Calculated properties

The (100) facet of IrNiSi$_2$ in Pmn2$_1$ (3.5 Å slab) was studied in PBE, where its DOS near E$_F$ (about ±0.2 eV) equals 0.721 states/eV per atom.
Within PBE, a neutral H interstitial defect ($\mathrm{H_{i}}$) in osbornite (TiN) (supercell of 32 atoms, under nitrogen-rich conditions) is found to have a formation enthalpy of 2.40 eV.
The (010) facet of Ni$_3$Te$_2$ in P2$_1$/m (11.5 Å slab) was studied in PBE, where its work function φ equals 4.63 eV.
Within PBE, a 2D form of SiAs is found to have an ionization energy of 5.41 eV.
Within PBE, the (11$\bar{2}$0) facet of ordered In$_{0.5}$Ga$_{0.5}$P in P3m1 (6.1 Å slab) is found to have an ionization energy of 5.52 eV.
Within MACE-MPA-0 (machine-learned potential), the (11$\bar{2}$0) facet of hexagonal diamond Si (film thickness: 3.8 Å, termination: H) is found to have a surface energy γ relative to the bulk crystal and gas-phase H$_2$ of -0.022 J m-2.
Within PBE, a neutral vacant Mg site ($\mathrm{Va_{Mg}}$) (site 2 of 2) in Mg$_2$CdZn$_3$S$_6$ in P3m1 (36-atom supercell, referenced to the pure elements) is found to have a formation enthalpy of 5.64 eV.
LaYTaNbO8 in C2 was studied in MACE-MPA-0+D3(BJ) (machine-learned potential), where its bulk elastic modulus equals 139 GPa.
Within PBEsol, the (10-10) surface of WN in P63mc (10.1 Å film) is found to have a work function φ of 4.97 eV. As measured, WN (phase not stated) has a work function of 5 eV (capacitor top electrode material).
In2Al3P2As3 in R3m was studied in PBE (remark: without LO-TO splitting), where its top zone-centre optical mode equals 423 cm^-1.
Sr at the K position ($\mathrm{Sr_{K}}$) in KAlF$_4$ in I$\bar{4}$m2 (1 of 8 replaced) was studied in PBE, where its calculated max. energy gap near E$_F$ equals 6.282 eV and its calculated HOMO-LUMO gap equals 0.000 eV.
Within PBE, the (100) facet of WRuO$_4$ in P$\bar{4}$2$_1$m (4.8 Å slab) is found to have an ionization energy of 5.10 eV.
Within PBEsol, Ga substituting for Cu in CaCuH3 in Pm-3m (1 in 8) is found to have an a-axis lattice constant of 3.617 Å, a mean distance between the dopant and its 6 nearest neighbours of 1.985 Å and a relative change in volume per atom of 4.218 %.
Within PBE, the (001) surface of alpha-MoSi2 in I4/mmm (3.9 Å film) is found to have a work function φ of 4.38 eV. In experiments on MoSi2 (I4/mmm), the work function is 4.73 eV.
The (001) facet of rock-salt ScN in Fm$\bar{3}$m (4.5 Å slab) was studied in r2SCAN, where its E$_{vac}$ − E$_{CBM}$ equals 2.58 eV.
The (001) surface of cotunnite-type SrH2 in Pnma (14.4 Å film) was studied in r2SCAN, where its ionization energy equals 4.56 eV.
Mg$_8$O$_7$N in P4/mmm (distant dopant pair) was studied in WC, where its total spin magnetic moment of the cell equals 2 μ_B and its max. atomic spin moment m$_s$ equals 0.549 μ_B.
HfTi$_5$Cr$_2$N$_8$ in I4/mmm was studied in r2SCAN (remark: not the ground state), where its mass per unit volume equals 6.763 g/cm3, its mean NN distance equals 2.076 Å, its a-axis lattice constant equals 4.278 Å, its c equals 17.01 Å, its average distance from Ti to its 6 nearest neighbors equals 2.138 Å and its average distance from Hf to its 6 nearest neighbors equals 2.154 Å.
Within HSE06@PBE, a 2D form of CdI2-type HfSe$_2$ (3 ML) is found to have a calculated smallest direct gap of 2.339 eV. In experiments on bulk HfSe2 (1T, P-3m1), the smallest direct gap is 2.02 eV (reflectivity).
The (100) facet of NbGeSb in P4/nmm (9.2 Å slab) was studied in PW91, where its calculated E$_{gap}$ equals 0.00 eV.
Within r2SCAN+D4, a 2D form of Sb$_3$GaSeS$_3$Te$_2$ in Cm (2 ML) (remark: doubtful) is found to have an E$_{vac}$ − E$_{CBM}$ of 5.55 eV.
Within PBE, the (100) facet of Nb$_4$CN$_2$ in I$\bar{4}$m2 (6.6 Å slab) is found to have a work function φ of 3.02 eV.
The (100) surface of GaBi in P4/nmm (11.7 Å film) was studied in PBE, where its DOS near E$_F$ (about ±0.2 eV) equals 0.460 states/eV per atom.
Within SevenNet-l3i5 (machine-learned potential), Sr$_2$HfTiO$_6$ in P4mm is found to have a volume per atom of 13.4 Å³/atom.